Within DFT-LDA, Ni2GaAs in Pmn2_1 is found to have a formation enthalpy of -0.37 eV atom⁻¹. Within DFT-LDA, a two-dimensional (2D) nanosheet of 1T-TiSe2 in P-3m1 (4-layer-thick film) is found to have a cleavage energy Ecl of 0.33 J/m². A (11-20) surface slab of K2PtC2 (film thickness ~10 Å, plane indexed on the ordered lattice, Cs replacing the outermost K atoms) was studied in DFT (PBEsol), where its ionisation energy equals 1.97 eV. CoRhCu2Al8 in P422 was studied in DFT (PBEsol), where its formation enthalpy equals -0.37 eV atom⁻¹. Within HSE06@PBE, a neutral oxygen-site vacancy (V_O) (site 2 of 5) in ordered Mg0.2Zn0.8O in R3m (30 atoms per supercell) is found to have a calculated largest gap near EF of 1.284 eV and a calculated energy separation between the highest filled and lowest empty states of 1.284 eV. Measurements on Mg0.2Zn0.8O (alloy, wurtzite, P63mc) find an optical gap of 3.75 eV (film, 300 K, nominal composition, Mg fraction 0.1725 by EDX, Tauc plot of absorption). Within PET-MAD-S 1.6 (machine-learned potential), WN(11-20) surface in P6_3mc (4.3 Å thin film) is found to have a surface energy per unit area of 1.60 J/m². Within DFT (PBEsol), CoNiGeSi in Pmc2_1 (remark: without LO-TO splitting) is found to have a highest optical phonon frequency at Γ of 408 cm⁻¹. Within DFT (PBE), a (10-10) surface slab of MgTe (roughly 7 angstroms thick) is found to have an ionisation energy of 5.64 eV. BeZnSnGeP4(100) surface in I-4 (13.5 Å thin film) was studied in DFT (PBEsol), where its ionisation energy equals 5.01 eV. Within HSE06@PBE, the (110) surface of BiTaO4 in I41/amd (10.6 Å film) is found to have an E_vac − E_CBM of 4.01 eV. TiPdSi(110) surface in F-43m (10.3 Å thin film) was studied in HSE03 (remark: doubtful: the step to a band edge, which was taken from another method's bands, may not hold here), where its calculated VBM–CBM gap equals 0.32 eV. Within DFT (PBE), P2-NaCoO2 in P63/mmc is found to have a calculated largest gap near EF of 0.836 eV and a calculated energy separation between the highest filled and lowest empty states of 0.836 eV. A (100) surface slab of NbMnGe4 (~8 Å thick ({001} of the parent tetragonal lattice), outermost Ge replaced by Si) was studied in DFT (r2SCAN), where its density of states within about 0.2 eV of the Fermi energy equals 0.437 states/eV per atom, its spin polarization ratio near the Fermi energy equals 4.20 % and its largest atomic spin magnetic moment equals 2.611 μ_B. Within PBE+D3(BJ), a two-dimensional (2D) nanosheet of Mg4H2O5 in P-3m1 (1-layer-thick film) is found to have an ionisation energy of 3.64 eV. Within DFT (PBEsol), ordered Sn0.25Si0.25Ge0.5 in P3m1 is found to have a lattice parameter along the a axis of 4.115 angstrom and a unit cell dimension c of 6.799 angstrom. LiCaMg2 in P4/mmm was studied in DFT (PBEsol) (remark: doubtful), where its density of states within about 0.2 eV of the Fermi energy equals 0.564 states/eV per atom. Within DFT (PBEsol), Ti3VSi4 in Pmmm is found to have a density of states within about 0.4 eV of the Fermi energy of 0.650 states/eV per atom. The (001) surface of TiGe2O6 in C2 (17.3 Å film) was studied in HSEsol, where its calculated minimum direct band gap equals 5.514 eV. A substitutional titanium impurity at the zirconium site (Ti_Zr) in rock-salt ZrC (substitution level 1/16) was studied in PET-OMat-S (machine-learned potential), where its ΔE_sub equals 0.57 eV. zinc-blende CdS(110) surface (4.2 Å thin film) was studied in DFT (PBEsol), where its E_vac − E_CBM equals 3.99 eV. In the lab, CdS (P63mc) shows an electron affinity of 4.5 eV. Within optB86b-vdW, BaPbSO6(110) surface in F-43m (5.9 Å thin film) (remark: doubtful: the cells may differ in a second way, such as a distortion that only some of them made, so their differences needn't come from the stated change) is found to have a density of states within about 0.2 eV of the Fermi energy of 1.361 states/eV per atom. Within PBEsol+D3, a two-dimensional (2D) nanosheet of beta-GaS in P6_3/mmc (1-layer-thick film) is found to have a calculated minimum direct band gap of 2.750 eV. In experiments on bulk GaS (P63/mmc), the smallest direct gap is 3.05 eV. Within r2SCAN+rVV10, a sheet of GeSb2Se2Te2 in R3m (1 layer) (remark: doubtful) is found to have an ionisation energy of 5.25 eV. Ti4TaSiGe6 in P2 was studied in BLYP (remark: doubtful: the cell and its end members may not have kept one structure), where its alloy formation enthalpy from the P2/c parent compounds Ti2SiGe3 and Ti2TaGe3 equals -1.188 meV atom⁻¹. ScInGa2O6 in P-3m1 was studied in SevenNet-l3i5 (machine-learned potential), where its lowest optical-branch frequency at the BZ center (negative for an imaginary mode) equals 93.40 cm⁻¹. Within DFT (r2SCAN), a neutral phosphorus-site vacancy (V_P) (site 6 of 6) in In2GaP3 in P3m1 (36 atoms per supercell) is found to have an average nearest-neighbor outward relaxation at the defect site of -0.057 angstrom and a largest displacement of a host atom of 0.612 angstrom. Within PBE+D3(BJ), SbVSe4 in P2/m is found to have a lattice parameter along the a axis of 5.604 angstrom, a b of 3.597 angstrom, a unit cell dimension c of 6.698 angstrom, a theoretical density of 6.014 g/cc, an average nearest-neighbour interatomic distance of 2.538 angstrom and a conventional-cell β of 92.35 °. Within SevenNet-l3i5+D3(BJ) (machine-learned potential), Si2SeS3 in C2 is found to have a compression modulus of 28 GPa. face-centered cubic Pt(110) surface (7.0 Å thin film) was studied in DFT (PBE), where its WF equals 5.07 eV. As measured, it has a work function of 5.4 eV ((110) face). ordered PbSe0.75S0.25 in Pm-3m was studied in DFT (PBEsol), where its mean atomic volume equals 27.8 A^3/atom. Li2AgP(0001) surface in P6_3/mmc (15.3 Å thin film) was studied in DFT (PBEsol), where its WF equals 2.00 eV. ordered Ta0.5Nb0.5C(10-10) surface in R-3m (3.7 Å thin film) was studied in DFT (PBE), where its density of states within about 0.2 eV of the Fermi energy equals 0.496 states/eV per atom.